Within r2SCAN+rVV10, ruthenium tetroxide (C2/c) is found to have an average electron effective mass of 2.34 m_e.

Within AM05, TaNb5C5 (Cm) is found to have a D(E) averaged from about 0.4 eV below to about 0.4 eV above E_F of 0.346 states/eV per atom.

Pb2HfTiO6 (P4mm) (-0.75% equibiaxial strain in (100)) was studied in PBEsol+U, where its average electron effective mass equals 0.31 m_e.

NbZr2S6 (P-3m1) (P = 3 GPa) was studied in rev-vdW-DF2, where its volume equals 20 Å3/atom.

Within PBE+U, Rb4MnGe2O7 (P-1) is found to have an a of 6.606 angstrom, a lattice parameter b of 7.187 angstrom and a length of lattice vector c of 7.384 angstrom.

Within GGA-PBE, Ga2AlPSb2 (P3m1) is found to have a calculated bandgap of 0.0 eV.

TiSSe (R3m) was studied in r2SCAN+D3(BJ), where its volume equals 21 Å3/atom.

Within PET-OMat-S (machine-learned potential), TaZrCN (P4/mmm) is found to have a lowest q = 0 optical phonon frequency ν_opt (minus sign if imaginary) of 171.9 cm^-1.

MgZn2O3 (Cmc21) (+4.5% [010]/[100] shear strain) was studied in LDA, where its hole effective mass m_h* harmonically averaged over directions equals 0.845 m_e, its ΔE vs. the undeformed cell equals 2.986 meV atom⁻¹ and its shear stress τ equals 1.858 GPa.

titanium dioxide (P3221) was studied in revPBE, where its volume equals 20 Å3/atom. Measurements on TiO2 (P42/mnm) find a volume of 10.41 Å³/atom (diffraction).

zinc-blende aluminum phosphide (F-43m) was studied in GFN1-xTB (tight binding), where its energy relative to wurtzite equals -5.15 meV atom⁻¹.

Within LDA (VWN), tin(IV) bromide (P-43m) is found to have a calculated minimum direct band gap of 1.725 eV.

Within GGA-PBE, a sheet of ZrTe5 is found to have a vacuum work function of 4.4 eV.

Mg3PbF8 (Pm-3m) was studied in GGA-PBE (remark: without LO-TO splitting), where its top zone-centre optical mode equals 462 cm^-1.

PbTaO3Se (Amm2) was studied in GGA-PBE (remark: doubtful: it includes the strain energy of another functional's geometry), where its E_f equals -1.6 eV/atom.

SnGe (P63mc) was studied in r2SCAN+D3(BJ), where its D(E) averaged from about 0.2 eV below to about 0.2 eV above E_F equals 0.018 states/eV per atom.

Ti5WC3 (Cm) (+3.38% shear strain between [010] and [100]) was studied in GGA-PBEsol, where its avg. NN distance r_NN equals 2.070 angstrom, its shortest center-to-vertex distance in the C coordination polyhedron equals 2.047 angstrom and its maximum first-shell C–neighbour separation r_max equals 2.134 angstrom.

Within GGA-PBEsol, WMn (Cmmm) is found to have a volume of 13 Å3/atom.

Within GGA-PBE, a free-standing 2D crystal of BiSbSe3 (+1% uniaxial strain along the shortest lattice vector) is found to have an avg. NN distance r_NN of 2.881 angstrom, a vertical distance between the top and bottom atoms of 6.947 angstrom, a shortest center-to-vertex distance in the Bi coordination polyhedron of 2.868 angstrom, a maximum first-shell Bi–neighbour separation r_max of 3.103 angstrom and a lateral strain ε_lat (in-plane) of -0.262 %.

ScBN2 (P-6m2) was studied in rev-vdW-DF2, where its lowest q = 0 optical phonon frequency ν_opt (minus sign if imaginary) equals -449.3 cm^-1.

Within GGA-PBEsol, PbBeS2 (R-3m) is found to have a lowest q = 0 optical phonon frequency ν_opt (minus sign if imaginary) of -87.60 cm^-1.

PbSi6C7 (I-4m2) was studied in GFN1-xTB (tight binding), where its calculated minimum direct band gap equals 1.867 eV.

rock-salt titanium nitride (Fm-3m) was studied in PW91, where its D(E) averaged from about 0.2 eV below to about 0.2 eV above E_F equals 0.429 states/eV per atom and its average electron speed at the Fermi level equals 6.936 10⁵ m/s.

ScPb2TaO6 (Pmm2) was studied in r²SCAN, where its maximum first-shell Ta–neighbour separation r_max equals 2.029 angstrom.